{"compound": "CuC2P3", "space_group": "Cmcm", "method": "r2SCAN+D3(BJ)", "formation enthalpy [eV atom⁻¹]": 0.78}
{"compound": "CdInSbSe", "space_group": "R3m", "method": "r2SCAN", "formation enthalpy [eV atom⁻¹]": -0.47}
{"compound": "Sr2NBr", "space_group": "R3m", "method": "PBEsol", "bulk modulus B_0 [GPa]": 49}
{"compound": "Pt2NiSi6", "space_group": "P-3m1", "method": "HSE06", "formation enthalpy [eV atom⁻¹]": -0.43}
{"compound": "Mg2SeTe", "space_group": "R-3m", "system": "+1% uniaxial strain along [1-100]", "method": "SOGGA11", "remark": "without LO-TO splitting", "maximum zone-center phonon frequency (no LO-TO splitting) [cm⁻¹]": 313}
{"compound": "Mg3Cu3S4Te2", "space_group": "P3m1", "method": "PBEsol", "volume [A^3/atom]": 21.9}
{"compound": "Hf3Se3S2Te", "space_group": "P1", "method": "PET-OMat-S+D3(BJ) (machine-learned potential)", "formation enthalpy [eV atom⁻¹]": -1.37}
{"compound": "dimercury diiodide", "space_group": "I4/mmm", "method": "HSE06+D3(BJ)", "volume [A^3/atom]": 38.9, "expt.": "volume = 34.92 Å³/atom (150 K, diffraction)"}
{"compound": "FrRb3Te2", "space_group": "P-4m2", "method": "r2SCAN+rVV10", "computed energy band gap [eV]": 1.87}
{"compound": "Pt4Au", "space_group": "C2/m", "method": "vdW-DF3-opt1", "volume [A^3/atom]": 15.6}
{"compound": "Zr5VC6", "space_group": "P-3m1", "method": "PBEsol", "volume [A^3/atom]": 12.0}
{"compound": "TaIr2In", "space_group": "I4/mmm", "method": "PBEsol", "aggregate compressional wave velocity V_P [km s⁻¹]": 4.722, "polycrystalline transverse sound velocity [km s⁻¹]": 2.396, "elastic-constant Debye temperature T_D [K]": 317.4}